Computed values

Q: What does r2SCAN give for In6PAs2Sb3 (Cm) ((100) in-plane biaxial strain of +0.5%)?
A: The volume is 26.4 Å³ per atom.

Q: What does CHGNet 0.3.0 (machine-learned potential) give for Co2RhNiP2 (P-62m)?
A: The volume is 11.7 Å³ per atom.

Task: estimate the PET-OMat-S (machine-learned potential) result for TiSiO4 (P-6m2) (+0.5% uniaxial deformation along [11-20]).
Answer: volume 21.0 Å³ per atom

As measured, ZrO2 (Fm-3m) has a volume of 10.99 Å³/atom (diffraction).
Q: What does LDA give for cubic ZrO2?
A: The volume is 10.6 Å³ per atom.

Experimentally, HfO2 (P21/c) has a volume of 11.53 Å³/atom (diffraction).
Q: What does r2SCAN give for polar orthorhombic HfO2 (Pca2_1)?
A: The volume is 11.1 Å³ per atom.

Q: What does PBE give for cubic ZrMnF6?
A: The volume is 17.9 Å³ per atom.

When unstrained Au3Li (Pm-3m) is measured, the volume is 15.68 Å³/atom (diffraction).
Q: What does PBE give for Au3Li (I4/mmm) ((001) in-plane biaxial strain of +0.75%)?
A: The volume is 16.9 Å³ per atom.

Q: What does rev-vdW-DF2 give for Ge2SeCTe5 (P3m1)?
A: The volume is 25.2 Å³ per atom.

Q: What does PET-OMat-S (machine-learned potential) give for InLiPI (R3m)?
A: The volume is 26.6 Å³ per atom.

Task: estimate the MACE-MPA-0+D3(BJ) (machine-learned potential) result for SnGe2SiO8 (Cmmm).
Answer: volume 9.8 Å³ per atom

In the lab, unstrained TiLaKO4 (P4/nmm) shows a volume of 14.20 Å³/atom (298 K, diffraction).
Q: What does SevenNet-0 (machine-learned potential) give for TiLaKO4 (P4/nmm) ((001) in-plane biaxial strain of +1.6%)?
A: The volume is 14.8 Å³ per atom.

Q: What does AM05 give for AlNb (P-6m2)?
A: The volume is 16.8 Å³ per atom.

Task: estimate the PBEsol result for Hg3PbSeTe3 (P4/mmm) (at p = 6 GPa).
Answer: volume 25.3 Å³ per atom

Q: What does SevenNet-l3i5 (machine-learned potential) give for TaPb2BiO6 (Fm-3m)?
A: The volume is 15.9 Å³ per atom.

Task: estimate the MEAM (force field) result for MnCoFe2 (R3m).
Answer: volume 11.7 Å³ per atom

In experiments on LiAlO2 (P41212) at ambient pressure, the volume is 10.43 Å³/atom (345 K, diffraction).
Q: What does PBE give for α-LiAlO2 (R-3m) (at 12 GPa)?
A: The volume is 7.7 Å³ per atom.